According to DFT-HSE06, Sr₂CuO₃ (distrontium cuprate) (space group Immm, no. 71) (+1% uniaxial deformation along [001]) has a mean atomic volume of 15 Å^3/atom. As measured, unstrained Sr2CuO3 (Immm) has a volume of 14.54 Å³/atom (diffraction).
At the DFT-r2SCAN level, hP12-tungsten diboride shows a mean atomic volume of 9 Å^3/atom. Measurements on WB2 (P63/mmc) find a volume of 8.91 Å³/atom (diffraction).
According to optB88-vdW, δ-Al3Ni2 (space group P-3m1) has a density of electronic states g(E) within roughly 0.2 eV on either side of the Fermi level of 0.259 states/eV per atom.
At the DFT-HSE06 level, Mn₂InGe (space group P4/mmm, no. 123) (remark: doubtful: it relaxed to a cell whose proportions differ from the given one's by over 8%) shows a C13 of 37.51 GPa, a C33 of 130.6 GPa, a C44 of 10.83 GPa, a maximum site-projected spin moment of 4.441 Bohr magnetons, a ν_VRH of 0.361 and a longitudinal wave speed cL in a polycrystal of 3.713 km/s.
According to DFT-r2SCAN, ScPdAg₄ (space group F4̄3m, no. 216) has a mean atomic volume of 18 Å^3/atom.
At the B3PW91 level, LiHfIrGe (space group F4̄3m, no. 216) shows a calculated smallest direct gap of 2.598 eV.
According to WC, Sc₂ZrGaC (space group P4/mmm, no. 123) has a density of electronic states g(E) within roughly 0.2 eV on either side of the Fermi level of 0.404 states/eV per atom.
At the HISS level, CuCd₂InS₄ (space group I4̄2m, no. 121) shows a lowest optical-branch frequency at the BZ center (negative for an imaginary mode) of 66.43 cm-1.